Calculated properties

With DFT-r2SCAN, we obtain for TiCo6Si4 in No. 187 (under an applied pressure of 8 GPa) a calculated electronic band gap of 0.00 eV.
Calculations on C12H8AgN5O3 in No. 5 with HSEsol yield a calculated electronic band gap of 3.10 eV.
Calculations on GaIn5P4Sb2 in No. 25 (+1.6% biaxial strain parallel to (010)) with PBEsol+D3(BJ) yield a calculated electronic band gap of 0.00 eV.
Calculations on ordered Sn0.5Si2.5N4 in No. 82 (at the lattice parameters of GeSi5N8) with GW (G₀W₀@r2SCAN) yield a calculated electronic band gap of 5.20 eV.
With GW (G₀W₀@r2SCAN), we obtain for Cu3K2CsC6 in No. 12 a calculated electronic band gap of 3.27 eV.
With rSCAN, we obtain for Pt3CrSe8 in No. 12 a calculated electronic band gap of 0.00 eV.
With DFT (LDA), we obtain for W7Ta in No. 123 (+2% biaxial strain parallel to (100)) a calculated electronic band gap of 0.00 eV.
In the lab, RuGe (B20 cubic, P213) shows a band gap of 0.15 eV (ceramic, electrical resistivity). With HSEsol, we obtain for RuGe in P63/mmc (started as wurtzite) a calculated electronic band gap of 0.00 eV.
Calculations on Nb2Ti3C4 in No. 12 with MS0 yield a calculated electronic band gap of 0.00 eV.
With DFT-HSE06, we obtain for GaIr4La2Si3 in No. 115 a calculated electronic band gap of 0.00 eV.
Calculations on CdZn4S3Se2 in I-4m2 with DFT-PBEsol yield a calculated electronic band gap of 1.29 eV.
Calculations on Mo5Cr2 in No. 12 with DFT-HSE06 yield a calculated electronic band gap of 0.00 eV.
With DFT (LDA), we obtain for Al5Fe in No. 189 (↑↓↑↓ spin stacking of (10-10) planes) a calculated electronic band gap of 0.00 eV.
Calculations on Bi3S3O2 in No. 139 with HSE06+D3 yield a calculated electronic band gap of 0.82 eV.
Calculations on K2SCl4I2 in No. 139 with DFT-HSE06 yield a calculated electronic band gap of 1.64 eV.
With DFT (LDA), we obtain for MnNi2 in Immm (remark: not the ground state) a calculated electronic band gap of 0.00 eV.
With DFT-HSE06, we obtain for BiMgRbCl6 in No. 149 (under an applied pressure of 3 GPa) a calculated electronic band gap of 4.97 eV.
With DFT-HSE06, we obtain for AlMg2NaSeS3 in No. 8 (-2% biaxial strain parallel to (010)) a calculated electronic band gap of 4.19 eV.
Calculations on BaPtO3 in P6322 with GW (G₀W₀@r2SCAN) yield a calculated electronic band gap of 3.93 eV.
Calculations on TiSn2NbSe8 in P3m1 (on the lattice of TiSn2NbS8) with HSE06+D3(BJ) yield a calculated electronic band gap of 0.00 eV.
With r2SCAN+rVV10, we obtain for TiMoSnS6 in R3 a calculated electronic band gap of 0.16 eV.
Calculations on Ti5Al2CN2 in R-3m with DFT-HSE06 yield a calculated electronic band gap of 0.00 eV.
Calculations on PdGd4O7 in No. 12 with DFT-HSE06 yield a calculated electronic band gap of 2.36 eV.
Calculations on Sc4Ca2SrO9 in No. 155 with evGW0@r2SCAN yield a calculated electronic band gap of 6.20 eV.
With SG4, we obtain for Sn8Ni in No. 189 a calculated electronic band gap of 0.00 eV.
With DFT-HSE06, we obtain for Mg7Se5Te2 in No. 160 a calculated electronic band gap of 2.45 eV.
Calculations on Cu4Ba4TeSSe4 in No. 2 with DFT-HSE06 yield a calculated electronic band gap of 1.81 eV.
Calculations on FeRb2Se2O6 in No. 166 (at the lattice parameters of K2FeSe2O6) with DFT-HSE06 yield a calculated electronic band gap of 3.53 eV.
With DFT-r2SCAN, we obtain for Hg3ZnMg2O6 in No. 12 a calculated electronic band gap of 1.91 eV.
With r2SCAN+D3(BJ), we obtain for silicon monosulfide in No. 36 (+0.75% uniaxial deformation along [100]) (remark: doubtful: the cells may differ in a second way, such as a distortion that only some of them made, so their differences needn't come from the stated change) a calculated electronic band gap of 0.19 eV.
Calculations on Ga2AlTi6N3 in No. 12 (at the lattice parameters of Zr6AlGa2N3) with HISS+SOC yield a calculated electronic band gap of 0.00 eV.
Calculations on CoV in No. 221 (+1.5% uniaxial deformation along [111]) with DFT-PBEsol yield a calculated electronic band gap of 0.00 eV.